Computed values

HISS run on SnGe [P2₁, #4], (1 0 0)-oriented surface, 12.6-Å-thick slab passivated with hydrogen finished: theoretical minimum direct band gap = 1.288 eV
DFT-r2SCAN run on SrCuBi [P6̄m2, #187], (112̄0)-oriented surface, 9.1 Å thin film (remark: doubtful: the gap is so narrow that the bands may be crossed or inverted) finished: theoretical minimum direct band gap = 0.195 eV
DFT-PBEsol run on Rb₄OBr₂ [I4/mmm, #139], (0 0 1)-oriented surface, 8.5 Å thin film finished: theoretical minimum direct band gap = 0.964 eV
r²SCAN+rVV10 run on HfTiS₄ [C2/m, #12], two-dimensional crystal, 1-layer-thick film finished: theoretical minimum direct band gap = 0.707 eV
DFT (LDA) run on KICl₂ [C2/c, #15], (0 0 1)-oriented surface, 8.7 Å thin film finished: theoretical minimum direct band gap = 2.457 eV
HSEsol+SOC run on CdGeN2 [Pna21], (010) surface, 3.4 Å film finished: theoretical minimum direct band gap = 2.610 eV
DFT-HSE06 run on Bi₃AsS₃ [P2₁/m, #11] finished: theoretical minimum direct band gap = 0.957 eV
DFT-r2SCAN run on SrNiTeO₆ [P312, #149], (112̄0)-oriented surface, 10.0 Å thin film (remark: doubtful: the cells may be in different spin or electronic states, so their differences needn't come from the stated change) finished: theoretical minimum direct band gap = 0.454 eV
DFT-HSE06 run on AgCuAl₂Se₄ [I4̄2m, #121], (1 0 0)-oriented surface, 14.0 Å thin film finished: theoretical minimum direct band gap = 1.556 eV
HSE06+D3 run on IrPS3Se [C2/m], sheet, 2 layers finished: theoretical minimum direct band gap = 2.686 eV
DFT-HSE06 run on Cu2CdGeS3Se [Cm], (010) surface, 11.7 Å film finished: theoretical minimum direct band gap = 2.010 eV
GW (G0W0@r²SCAN) run on Mg2C [Fm-3m] finished: theoretical minimum direct band gap = 2.438 eV
DFT-r2SCAN run on CdHgSSe [P3m1, #156], (112̄0)-oriented surface, 8.5 Å thin film finished: theoretical minimum direct band gap = 1.540 eV
HISS run on In₂HfCl₂Br₄ [C2/m, #12], (1 1 0)-oriented surface, 11.7 Å thin film finished: theoretical minimum direct band gap = 3.987 eV
DFT-HSE06 run on chalcopyrite CuBSe₂ finished: theoretical minimum direct band gap = 2.381 eV
HSE06+D3(BJ) run on Ga6Te4SeS [Cm], sheet, 1 layer finished: theoretical minimum direct band gap = 2.347 eV, reciprocal of the direction-averaged inverse hole effective mass = 0.506 m_0
DFT-r2SCAN run on Hf₂TiSnS₈ [C2/m, #12], two-dimensional crystal, 2 monolayers finished: theoretical minimum direct band gap = 0.941 eV
DFT-PBEsol run on HgS [P4₂/mnm, #136], (1 1 0)-oriented surface, 12.7 Å thin film finished: theoretical minimum direct band gap = 0.436 eV; vs measured: bulk HgS (P3221): band gap = 2.27 eV (roughly, an optical gap, at an unstated temperature)
DFT-HSE06 run on CdZn₂STe₂ [Imm2, #44], (0 1 0)-oriented surface, 12.8 Å thin film finished: theoretical minimum direct band gap = 1.877 eV
HSE06+D3(BJ) run on HfSeTe [C2/m, #12], two-dimensional crystal, 1-layer-thick film finished: theoretical minimum direct band gap = 0.723 eV
HISS run on Sr₂SiO₄ [Fddd, #70], (0 1 0)-oriented surface, 7.6 Å thin film finished: theoretical minimum direct band gap = 4.320 eV
HSEsol run on In₂Al₃P₅ [R3m, #160], (112̄0)-oriented surface, 8.0 Å thin film finished: theoretical minimum direct band gap = 2.276 eV
DFT-PBEsol run on MgCN₂ [R3̄m, #166], (112̄0)-oriented surface, 6.5 Å thin film finished: theoretical minimum direct band gap = 3.728 eV
HSEsol run on Zn2SnGeAs4 [I-4], (100) surface, 11.5 Å film finished: theoretical minimum direct band gap = 1.050 eV